Simulation summary

Cs2O7PbTa2 in Fmm2 was studied in an optimally tuned hybrid (PBE-based, with a spin-orbit correction), where its computed Eg^dir − Eg (optimally tuned hybrid) equals 0.62 eV.
AlMnY in Imma was studied in r2SCAN, where its volumetric mass density equals 4.69 g/cm3, its energy above the convex hull of competing phases equals -17 meV atom⁻¹, its E_coh equals 4.03 eV atom⁻¹ and its density of states at the Fermi level equals 0.79 per eV per atom.
Within PBE, YZrN2Cl in P3m1 is found to have a volumetric mass density of 4.54 g/cm3, an energy above the convex hull of competing phases of 10 meV atom⁻¹ and an E_coh of 6.28 eV atom⁻¹.
Within r2SCAN, Mg3N9Ti4V2 in I41/a is found to have a volume of 9.5 A^3/atom.
AlNiPu in P-62m was studied in r2SCAN, where its volume equals 17.8 A^3/atom.
Within r2SCAN, B2CaO8Si2 in P21/c is found to have a ΔEf of -2.98 eV atom⁻¹.
BiMnSe2Br in R3m was studied in r²SCAN+rVV10, where its volumetric mass density equals 6.25 g/cm3, its energy above the convex hull of competing phases equals 24 meV atom⁻¹ and its E_coh equals 3.33 eV atom⁻¹.
Within rev-vdW-DF2, phosphorus nitride dichloride in Ama2 is found to have a ΔEf of -0.64 eV atom⁻¹. Measurements on P4N4Cl8 (phase not stated) find a formation enthalpy of -259.2 kcal/mol (relative to white phosphorus).
AuGdSi in P-6m2 was studied in r2SCAN, where its volumetric mass density equals 9.95 g/cm3, its energy above the convex hull of competing phases equals 11 meV atom⁻¹, its E_coh equals 4.91 eV atom⁻¹ and its density of states at the Fermi level equals 0.39 per eV per atom.
Within r²SCAN+rVV10, Cl6Cs2HgPb in C2/m is found to have a total magnetic moment per atom of 0.00 μB per atom.
Within r2SCAN, CeRuSn in C2/m is found to have a ΔEf of -0.70 eV atom⁻¹.
Within r²SCAN+rVV10, N3P2RbSe in P21 is found to have a ΔEf of -0.73 eV atom⁻¹.
Within r2SCAN, SiOS in R-3 is found to have a ΔEf of -1.83 eV atom⁻¹.
Within HSE06, Ag2HgO2 in I41/a is found to have a computed direct gap Eg^dir of 1.67 eV.
Na3ZnNi4O8 in P2/m was studied in r2SCAN (remark: the magnetic order is undecided), where its total magnetic moment per atom equals 0.00 μB per atom.
cobalt(IV) oxide in I-42d was studied in r²SCAN+U, where its volume equals 19.1 A^3/atom. When CoO2 (Cm) is measured, the volume is 10.12 Å³/atom (diffraction).
Within r²SCANh, copper(I) gallium oxide in Pna21 is found to have a computed direct gap Eg^dir of 1.20 eV, a volumetric mass density of 5.81 g/cm3 and an energy above the convex hull of competing phases of 162 meV atom⁻¹. As measured, it has a band gap of 1.47 eV (powder, diffuse reflectance absorption edge). As measured, CuGaO2 (R-3m) has a density of 6.034 g/cm³ (X-ray).
Within r²SCAN+rVV10, NaZn2InSe4 in R-3m is found to have a volume of 23.2 A^3/atom.
CaO6Y2Zr in R3 was studied in PBEsol, where its volumetric mass density equals 4.88 g/cm3.
Within PBE, Cs2Ag2HfTe4 in P42/mcm (no spin) is found to have a ΔEf of -0.79 eV atom⁻¹.
cubic perovskite strontium cobaltate was studied in r2SCAN, where its volume equals 11.0 A^3/atom. When SrCoO3 (Pm-3m) is measured, the volume is 11.23 Å³/atom (diffraction).
Within PBE, LiNaNb2O6 in P2/m is found to have a ΔEf of -2.44 eV atom⁻¹.
Within r2SCAN, rubidium hexafluorobismuthate in P63/mmc is found to have a computed bandgap energy of 4.16 eV.
Within r2SCAN, La5Mg in P-62m is found to have a volumetric mass density of 5.72 g/cm3, an E_coh of 3.57 eV atom⁻¹ and a density of states at the Fermi level of 1.47 per eV per atom.